Task: estimate the hybrid DFT (HSE06) result for TaRhZn2 (P4mm).
Answer: theoretical E_gap 0.00 eV

Task: estimate the r2SCAN+rVV10 result for Pt₂CoAl₃ (P4/mmm, tetragonal).
Answer: theoretical E_gap 0.00 eV

Q: What does rev-vdW-DF2 give for CaAl2Te4 (I422)?
A: The theoretical E_gap is 1.40 eV.

Q: What does HSEsol give for Sc7GaN8 (I4/mmm) (on the lattice of Sc7InN8)?
A: The theoretical E_gap is 1.12 eV.

Task: estimate the B3LYP+SOC result for MgB₂S₄ (I4/m, tetragonal).
Answer: theoretical E_gap 3.64 eV

Task: estimate the DFT (r2SCAN) result for PtNi₂Si₄ (R-3m, rhombohedral).
Answer: theoretical E_gap 0.00 eV

Q: What does DFT (PBEsol) give for SnGeSeTe (P4mm) (at 1.5 GPa)?
A: The theoretical E_gap is 0.00 eV.

Task: estimate the PBEsol+U result for Cu₂ZnHfS₄ (I-42m, tetragonal) (biaxial ε∥ = -0.8%, (001) plane).
Answer: theoretical E_gap 1.59 eV

Task: estimate the DFT (r2SCAN) result for NiAlGa (Amm2, orthorhombic) (in the NiZnGa lattice).
Answer: theoretical E_gap 0.00 eV

Q: What does r2SCAN0 give for La₃Au₃SbAs₂H₃ (R3, rhombohedral)?
A: The theoretical E_gap is 1.53 eV.

Q: What does r2SCAN0 give for CaSc₂ZrO₆ (R3, rhombohedral) (shear strain of +1.2% between the [11-20] and [0001] directions)?
A: The theoretical E_gap is 7.26 eV.

Q: What does EV93 give for CsIBr₆ (R-3m, rhombohedral) (in the CsICl₆ lattice)?
A: The theoretical E_gap is 1.21 eV.

Experiment gives unstrained SiC (4H, P63mc) a band gap of 3.2 eV (300 K).
Task: estimate the GW (G0W0@r2SCAN) result for SiC (P-6m2) (-2% uniaxial strain along [0001]).
Answer: theoretical E_gap 2.52 eV

Task: estimate the hybrid DFT (HSE06) result for Mg₂Hg₄Se₅S (Cm, monoclinic) (biaxial ε∥ = +0.75%, (100) plane).
Answer: theoretical E_gap 1.10 eV

Q: What does HSE12s give for CaMg₂Cd₂ (I4/mmm, tetragonal)?
A: The theoretical E_gap is 0.00 eV.

Q: What does DFT (PBEsol) give for SrPdO₃ (P6₃mc, hexagonal)?
A: The theoretical E_gap is 1.52 eV.

As measured, unstrained PtCoO2 (delafossite 3R, R-3m) has a band gap of 0 eV (metallic, no gap).
Task: estimate the hybrid DFT (HSE06) result for PtCoO₂ (R-3m, rhombohedral) (shear strain of +0.75% between the [0001] and [11-20] directions).
Answer: theoretical E_gap 0.00 eV

Task: estimate the evGW0@r2SCAN result for Al₂Ga₂GeAs₂Se (C2, monoclinic).
Answer: theoretical E_gap 1.84 eV

Q: What does hybrid DFT (HSE06) give for ordered In₀.₅Al₀.₅ (P-1, triclinic) (in the InSn lattice)?
A: The theoretical E_gap is 0.00 eV.

Q: What does DFT (PBEsol) give for FeIr₃ (P4/mmm, tetragonal)?
A: The theoretical E_gap is 0.00 eV.

Q: What does hybrid DFT (HSE06) give for BiGaO3 (Pcca) (+0.75% biaxial strain in the (010) plane)?
A: The theoretical E_gap is 3.09 eV.

Q: What does hybrid DFT (HSE06) give for ordered W₀.₈Mo₀.₂ (Fmmm, orthorhombic) (uniaxial strain ∥ [010]: +0.8%)?
A: The theoretical E_gap is 0.00 eV.

Q: What does B1WC give for InAl₄NAs₄ (R3m, rhombohedral) (in the InGa₄NAs₄ lattice)?
A: The theoretical E_gap is 0.54 eV.

Experimentally, Si (cubic, Fd-3m) has a band gap of 1.09 eV (300 K).
Q: What does PBEsol0 give for bct Si (I4/mmm, tetragonal)?
A: The theoretical E_gap is 1.33 eV.

Q: What does DFT (PBEsol) give for ordered In₀.₂Al₀.₈P₀.₆As₀.₄ (R3m, rhombohedral) (under an applied pressure of 1.5 GPa)?
A: The theoretical E_gap is 1.03 eV.

Q: What does DFT (r2SCAN) give for Au₅SiP (P4/mmm, tetragonal)?
A: The theoretical E_gap is 0.00 eV.

Task: estimate the hybrid DFT (HSE06) result for B20 CoSi (P213).
Answer: theoretical E_gap 0.00 eV

Q: What does HSEsol give for YZn₂Al (R-3m, rhombohedral)?
A: The theoretical E_gap is 0.00 eV.

Task: estimate the hybrid DFT (HSE06) result for ordered LuSc₀.₅In₀.₅N₂ (P4/mmm, tetragonal).
Answer: theoretical E_gap 1.05 eV

Task: estimate the optB88-vdW result for Zr₄N₄At₃Br (Fmm2, orthorhombic).
Answer: theoretical E_gap 0.78 eV

Q: What does HSEsol give for Zr₄ZnGa (I422, tetragonal)?
A: The theoretical E_gap is 0.00 eV.

Q: What does hybrid DFT (HSE06) give for Cs₂RbIrH₆ (Fm-3m, cubic)?
A: The theoretical E_gap is 4.10 eV.